Computed values

BaPtIrGe2 (I-4m2)
functional: GGA-PBEsol
density of states within about 0.2 eV of the Fermi level: 0.420 states/eV per atom

Ba2Au2Sn (Immm), biaxially strained by +1.5% in the (100) plane
functional: HSE
density of states within about 0.2 eV of the Fermi level: 0.262 states/eV per atom
energy relative to the unstrained cell: 2.861 meV/atom
mean in-plane stress, positive in tension: 0.877 GPa

ordered CsSnBrCl1.5I0.5 (Amm2)
functional: EV93
hole mass (harmonic mean over directions): 0.194 m_e

Li3TaSe2Te2 (Cmm2), +0.75% uniaxial strain along [010]
functional: r²SCAN
remark: without LO-TO splitting
highest zone-center phonon frequency: 379 cm-1

ordered Na0.5Li0.5AuF4 (C2/m), biaxially strained by +2.4% in the (001) plane
functional: SevenNet-0 (machine-learned potential)
remark: without LO-TO splitting
highest zone-center phonon frequency: 549 cm-1

Co2AlSi2 (P-3m1)
functional: LDA
density of states within about 0.2 eV of the Fermi level: 0.282 states/eV per atom

ScIn3 (Fm-3m)
functional: HISS
density of states within about 0.2 eV of the Fermi level: 0.564 states/eV per atom
mean Fermi velocity: 8.833 10⁵ m/s

Hf3NbCN2 (I4mm)
functional: MACE-MPA-0 (machine-learned potential)
bulk modulus: 237 GPa

Mo4W3Al (Pmmm)
functional: GGA-PBEsol
phonon-limited resistivity at 300 K: 25.1 μΩ cm

PbGeTe4 (I422)
functional: r²SCAN
formation energy: -0.02 eV/atom

MnP-type ZrTe (Pnma)
functional: LDA
density of states within about 0.4 eV of the Fermi level: 0.484 states/eV per atom

MgPt5As (P4/mmm)
functional: MACE-MPA-0 (machine-learned potential)
formation energy: -0.49 eV/atom

Ca3Sn2Cu2As4 (P-3m1)
functional: r²SCAN
density: 4.995 g/cm³
mean distance to the nearest neighbour: 2.711 Å
lattice constant a: 4.133 Å
lattice constant c: 17.63 Å
mean distance from the Sn site to its 7 nearest neighbours: 3.450 Å

HfTiAu (P4/nmm)
functional: GGA-PBEsol
elastic constant C33: 189.6 GPa
elastic constant C44: 76.86 GPa
Poisson's ratio (Hill average): 0.324
longitudinal speed of sound in a polycrystal: 4.165 km/s
transverse speed of sound in a polycrystal: 2.124 km/s
elastic Debye temperature: 269.7 K

YTi2Ru3 (P4/mmm)
functional: PET-OMat-S (machine-learned potential)
lowest optical phonon at the zone centre (negative if imaginary): 85.70 cm⁻¹

tin niobate (C2/c), biaxially strained by -1.5% in the (001) plane
functional: DD-PBE0
calculated band gap: 2.62 eV
expt.: unstrained SnNb2O6 (C2/c): optical gap 2.3 eV (powder, diffuse reflectance)

L12 ScIr3 (Pm-3m)
functional: GGA-PBEsol
remark: without LO-TO splitting
highest zone-center phonon frequency: 267 cm-1

InGaTe (P3m1)
functional: HISS+SOC
calculated band gap: 0.00 eV

Swarts reagent (Ama2), pressure: 1.5 GPa
functional: r2SCAN+D3(BJ)
calculated band gap: 5.15 eV
expt.: SbF3 (Ama2) at ambient pressure: optical gap 4.3 eV (UV-vis-NIR absorption edge)

CaZn2P2 (P-3m1)
functional: GLLB-SC
hole mass (harmonic mean over directions): 0.259 m_e

YCu2Ag2Zn2 (Imm2)
functional: HSE
formation energy: -0.19 eV/atom

Ti4PSb3 (Cmmm)
functional: r²SCAN
volume: 20.1 Å³/atom

Fr2NaGaClF5 (I4mm)
functional: r²SCAN
mean electron effective mass: 0.44 m_e

VCrIr3Mn3 (P-6m2), +2% strain along the [11-20] axis, no transverse cell relaxation
functional: GGA-PBEsol
remark: doubtful
mean distance to the nearest neighbour: 2.539 Å
longest distance from Cr to its first shell of neighbours: 2.676 Å

HfAuAg (I4mm)
functional: PET-OMat-S (machine-learned potential)
bulk modulus: 135 GPa

PtZn3 (P-6m2)
functional: MACE-MPA-0 (machine-learned potential)
volume: 14.9 Å³/atom

SrCdCu4O6 (Pmm2), biaxially strained by +1.2% in the (001) plane
functional: r²SCAN
lattice constant a: 4.011 Å
lattice constant b: 10.88 Å
lattice constant c: 3.482 Å
density: 6.014 g/cm³
mean distance to the nearest neighbour: 1.973 Å
shortest distance from Cd to its first shell of neighbours: 2.220 Å

Li2PbGeS4 (I-42m), -1.2% uniaxial strain along [001]
functional: GLLB-SC
calculated band gap: 3.93 eV
expt.: unstrained Li2PbGeS4 (tetragonal, I-42m): band gap 2.41 eV

Ba2AgAu4As3 (P-4m2)
functional: mBEEF
density of states within about 0.2 eV of the Fermi level: 0.308 states/eV per atom

Pb2Zn3S2Te3 (R3m)
functional: PBE0+SOC
calculated smallest direct gap: 1.372 eV

CaZn3Te4 (Pm)
functional: r²SCAN
volume: 32.2 Å³/atom

AuCu3Zn4 (P4/mmm), +4.5% shear strain between [100] and [001]
functional: HSE
calculated band gap: 0.00 eV